First-principles data

According to AM05, cubic SrTiO3 (Pm-3m) (+1.5% biaxial strain in the (001) plane, other dimensions held) has a theoretical smallest direct gap of 2.165 eV. Measurements on unstrained SrTiO3 (cubic perovskite, Pm-3m) find a smallest direct gap of 3.77 eV (single crystal, 300 K, spectroscopic ellipsometry). According to MACE-MPA-0+D3(BJ) (machine-learned potential), the magnesium zinc oxide Mg2Zn5O7 (No. 160) (+0.5% (10-10) biaxial strain) has a volume of 12.1 Å³/atom. At the LDA level, the scandium indium gallium oxide ScInGa2O6 (No. 146) (+1.5% (0001) biaxial strain) shows a theoretical band gap of 2.57 eV. According to SevenNet-0 (machine-learned potential), AgTlI2 (I4/mcm) (+1% biaxial strain in the (001) plane) (remark: without LO-TO splitting) has a highest zone-center phonon frequency of 104 cm-1. According to PBE, the tin germanide Sn3Ge5 (No. 156) (at 2 gigapascals) has a lowest optical phonon at the zone centre (negative if imaginary) of 27.79 cm⁻¹. According to PBE, HTT lanthanum cuprate (under biaxial strain of +3.6% in the (110) plane, other dimensions fixed) has a density of states within about 0.2 eV of the Fermi level of 0.174 states/eV per atom, an energy relative to the unstrained cell of 33.62 meV/atom and a mean in-plane stress, positive in tension of 10.06 GPa. According to r2SCAN+D3(BJ), H2SeO4 (No. 19) has a volume of 10.8 Å³/atom. In the lab, it shows a volume of 11.54 Å³/atom (diffraction). According to WC, Au2Ag3Pd3In2 intermetallic (No. 6) (ordered, space group Pm, 67% unlike pairs) has a theoretical band gap of 0.00 eV.